Calculated properties

rhombohedral U4CPS2 in R-3m by HSE06 → largest atomic moment 2.29 μB, magnetisation 0.07 T, lead of parallel spins over the best other order -20 meV per magnetic atom
hexagonal LaNi2Pt3 in P6/mmm by r²SCAN (remark: the magnetic order is undecided) → largest atomic moment 0.39 μB, magnetisation 0.00 T, size of the spin polarisation at Fermi level 0.0 %, lead of parallel spins over the best other order -2 meV per magnetic atom
cubic Ru2VSb in Fm-3m by r²SCAN → largest atomic moment 1.89 μB, magnetisation 0.00 T, lead of parallel spins over the best other order -36 meV per magnetic atom
monoclinic KCr3S5 in C2/m by r²SCAN → largest atomic moment 2.80 μB, magnetisation 0.00 T, lead of parallel spins over the best other order -42.9 meV per magnetic atom
tetragonal RbBiFe2O5 in P4/mmm by r2SCAN+U → largest atomic moment 3.72 μB, magnetisation 0.00 T, lead of parallel spins over the best other order -281 meV per magnetic atom
monoclinic LiV3O6 in Cm by r²SCAN → largest atomic moment 1.33 μB, magnetisation 0.48 T
rhombohedral Mg2Ni5O4F6 in R-3m by r2SCAN+U (remark: the magnetic order is undecided) → largest atomic moment 1.70 μB, magnetisation 0.13 T
orthorhombic ThMnNi4 in Cccm by r²SCAN → largest atomic moment 3.49 μB, magnetisation 0.63 T, size of the spin polarisation at Fermi level 36 %, lead of parallel spins over the best other order 8 meV per magnetic atom
tetragonal NpGa2 in I4_1/amd by r²SCAN → largest atomic moment 3.83 μB, magnetisation 0.00 T, size of the spin polarisation at Fermi level 0.0 %, lead of parallel spins over the best other order -15 meV per magnetic atom [expt.: NpGa2 (P6/mmm): ordered moment 2.39 μB (for Np, Mössbauer spectroscopy and magnetization)]
orthorhombic K3CuO3 in Cmcm by r²SCAN → largest atomic moment 0.78 μB, magnetisation 0.00 T, lead of parallel spins over the best other order -2 meV per magnetic atom
cubic Laves phase HfZn2 by PBE → largest atomic moment 0.43 μB, magnetisation 0.18 T, size of the spin polarisation at Fermi level 38 %, lead of parallel spins over the best other order 15 meV per magnetic atom
orthorhombic NiMnSe2 in Pmc2_1 by r2SCAN+rVV10 → largest atomic moment 4.15 μB, magnetisation 0.40 T, size of the spin polarisation at Fermi level 100 %, lead of parallel spins over the best other order 30 meV per magnetic atom
tetragonal CuCoF6 in I4/m by r2SCAN+U → largest atomic moment 3.03 μB, magnetisation 0.23 T
hexagonal Fe2As in P-62m by PBE → largest atomic moment 2.34 μB, magnetisation 0.96 T, size of the spin polarisation at Fermi level 80 %, lead of parallel spins over the best other order 47.5 meV per magnetic atom [expt.: Fe2As (Cu2Sb type, P4/nmm): ordered moment 2.05 μB (for Fe, M(II) site)]
rutile CrO2 by r²SCAN → largest atomic moment 1.83 μB, magnetisation 0.83 T, size of the spin polarisation at Fermi level 100 %, lead of parallel spins over the best other order 49 meV per magnetic atom [expt.: saturation magnetisation 0.647 T (298 K)]
orthorhombic CsFe2F6 in Imma by r2SCAN+rVV10 → largest atomic moment 3.76 μB, magnetisation 0.00 T, size of the spin polarisation at Fermi level 0.0 %, lead of parallel spins over the best other order -55 meV per magnetic atom
orthorhombic Zn3FeSe3S in Pmm2 by r²SCAN → largest atomic moment 3.28 μB, magnetisation 0.00 T, lead of parallel spins over the best other order -179 meV per magnetic atom
tetragonal YCo2As2 in I4/mmm by r²SCAN → largest atomic moment 0.92 μB, magnetisation 0.25 T, size of the spin polarisation at Fermi level 1 %, lead of parallel spins over the best other order 4.5 meV per magnetic atom
monoclinic MnNiPdZn2 in P2/m by r²SCAN → largest atomic moment 3.91 μB, magnetisation 0.68 T, size of the spin polarisation at Fermi level 15 %, lead of parallel spins over the best other order 48 meV per magnetic atom
LiTi2O3 in Immm by r²SCAN → largest atomic moment 0.60 μB, magnetisation 0.00 T, size of the spin polarisation at Fermi level 0.0 %, lead of parallel spins over the best other order -44.7 meV per magnetic atom
Cu(OH)F in Cc by r2SCAN+rVV10 → largest atomic moment 0.71 μB, magnetisation 0.00 T, lead of parallel spins over the best other order -5.9 meV per magnetic atom
rhombohedral Os2WMo2Cl15 in R32 by r2SCAN+U+rVV10 (remark: the magnetic order is undecided) → largest atomic moment 2.13 μB, magnetisation 0.07 T
CsMoCl4 in Cmcm by r2SCAN+U → largest atomic moment 2.12 μB, magnetisation 0.00 T, lead of parallel spins over the best other order -40 meV per magnetic atom
monoclinic RbNaFe2O4 in Pc by PBE → largest atomic moment 3.21 μB, magnetisation 0.00 T, lead of parallel spins over the best other order -628.1 meV per magnetic atom